Ba4SnCl10 (I4/m, no. 87) by DFT-PBEsol -> cell volume per atom 30.4 A^3/atom
Cu3Au-type CrPt3 by vdW-DF-cx -> cell volume per atom 14.5 A^3/atom; vs experiment: volume = 14.52 Å³/atom (diffraction)
Na4Si3Ge (Pmm2, no. 25), +0.5% biaxial strain in the (010) plane by DFT-r2SCAN -> cell volume per atom 24.1 A^3/atom
C18H12N4 (P-1, no. 2), at 0.5 GPa by r²SCAN+D3(BJ) -> cell volume per atom 10.1 A^3/atom; vs experiment: C18H12N4 (P-1) at ambient pressure: volume = 11.19 Å³/atom (295 K, diffraction)
C10H12Br2CuN4O2 (P-1, no. 2), at 4 GPa by BEEF-vdW -> cell volume per atom 9.7 A^3/atom; vs experiment: C10H12Br2CuN4O2 (P-1) at ambient pressure: volume = 10.84 Å³/atom (123 K, diffraction)
SiTe (P63mc, no. 186) by vdW-DF -> cell volume per atom 35.6 A^3/atom
In5AgSeS7 (R3m, no. 160) by DFT-PBEsol -> cell volume per atom 23.0 A^3/atom
Sn4SSeTe2 (C2/m, no. 12) by DFT-r2SCAN -> cell volume per atom 28.9 A^3/atom